{"compound": "Gd3Te4", "space_group": "C2/m", "method": "r²SCAN", "V/N [Å3/atom]": 34.2}
{"compound": "Ga2GeTe", "space_group": "I-42d, #122", "method": "r2SCANh", "V/N [Å3/atom]": 26.3}
{"compound": "RbSnF3", "space_group": "R-3, #148", "method": "vdW-DF-cx", "V/N [Å3/atom]": 21.2, "measured": "RbSnF3 (P21/c): volume 20.64 Å³/atom (296 K, diffraction)"}
{"compound": "Sc16Co24NiIr7", "space_group": "C2/m, #12", "method": "r²SCAN", "V/N [Å3/atom]": 14.3}
{"compound": "IrS4", "space_group": "P21/c", "method": "r2SCAN+rVV10", "V/N [Å3/atom]": 18.6}
{"compound": "BeTe", "space_group": "F-43m, #216", "method": "r²SCAN", "V/N [Å3/atom]": 22.8}
{"compound": "RbUO3Br", "space_group": "P21/m, #11", "method": "r2SCAN+rVV10", "V/N [Å3/atom]": 21.6}
{"compound": "LiCa4Ag3", "space_group": "Pmm2", "method": "GGA-PBEsol", "V/N [Å3/atom]": 26.6}
{"compound": "hexagonal PdTe", "method": "LDA", "V/N [Å3/atom]": 20.5, "measured": "volume 21.17 Å³/atom (diffraction)"}
{"compound": "Hf2Pd3Cu", "space_group": "P4mm, #99", "method": "r²SCAN", "V/N [Å3/atom]": 16.4}
{"compound": "Ta2Te3", "space_group": "C2/m, #12", "method": "LDA", "V/N [Å3/atom]": 24.9, "measured": "volume 25.83 Å³/atom (diffraction)"}
{"compound": "RhCu2Zn5", "space_group": "P4/mmm, #123", "method": "r2SCAN+rVV10", "V/N [Å3/atom]": 12.8}
{"compound": "HfS", "space_group": "Fm-3m, #225", "method": "r²SCAN", "V/N [Å3/atom]": 17.1}
{"compound": "In17Al6SbO36", "space_group": "P1, #1", "method": "r²SCAN", "V/N [Å3/atom]": 11.9}
{"compound": "CH2", "space_group": "Pnma", "method": "r2SCAN+rVV10", "V/N [Å3/atom]": 7.0}
{"compound": "Tl2PbZrSe4", "space_group": "C2/c", "method": "r2SCAN+rVV10", "V/N [Å3/atom]": 28.1, "measured": "volume 27.93 Å³/atom (296 K, diffraction)"}
{"compound": "Zr3AgN", "space_group": "Cmcm, #63", "method": "r²SCAN", "V/N [Å3/atom]": 17.7}
{"compound": "BaNd2NiO5", "space_group": "Immm", "method": "r2SCAN+U", "V/N [Å3/atom]": 14.9, "measured": "volume 14.70 Å³/atom (diffraction)"}
{"compound": "olivine-type MgAl2S4", "method": "r²SCAN", "V/N [Å3/atom]": 19.2, "measured": "volume 19.10 Å³/atom (diffraction)"}
{"compound": "Ba2O(OH)2", "space_group": "C2/m", "method": "r²SCAN", "V/N [Å3/atom]": 15.3}
{"compound": "Ga2AlN3", "space_group": "Imm2, #44", "method": "r²SCAN", "V/N [Å3/atom]": 11.1}
{"compound": "Ni3Zn", "space_group": "Pm-3m, #221", "method": "r²SCAN", "V/N [Å3/atom]": 11.0}
{"compound": "Ba3Ta4O12F2", "space_group": "R-3m", "method": "r²SCAN", "V/N [Å3/atom]": 14.7}
{"compound": "Co11Ga24P", "space_group": "I4/mmm, #139", "method": "r²SCAN", "V/N [Å3/atom]": 14.8}
{"compound": "MgHg3Cd8S12", "space_group": "P1, #1", "method": "HSEsol", "V/N [Å3/atom]": 24.5}
{"compound": "wurtzite-stannite Cu2MnSiSe4", "method": "r2SCAN+rVV10", "V/N [Å3/atom]": 21.4}
{"compound": "HfO2", "space_group": "Pbcn", "method": "HSE", "V/N [Å3/atom]": 12.3, "measured": "HfO2 (P21/c): volume 11.53 Å³/atom (diffraction)"}
{"compound": "Sm2InTe", "space_group": "Cmcm", "method": "r2SCAN+rVV10", "V/N [Å3/atom]": 29.8}
{"compound": "MgPd5Te", "space_group": "P4/mmm, #123", "method": "r²SCAN", "V/N [Å3/atom]": 16.9}
{"compound": "TiTa4S10", "space_group": "C2/m, #12", "method": "r2SCAN+rVV10", "V/N [Å3/atom]": 19.4}
{"compound": "orthorhombic CaTiO3", "method": "r2SCAN+rVV10", "V/N [Å3/atom]": 11.1, "measured": "volume 11.18 Å³/atom (diffraction)"}
{"compound": "IrCuAl2", "space_group": "Cmme, #67", "method": "r²SCAN", "V/N [Å3/atom]": 13.3}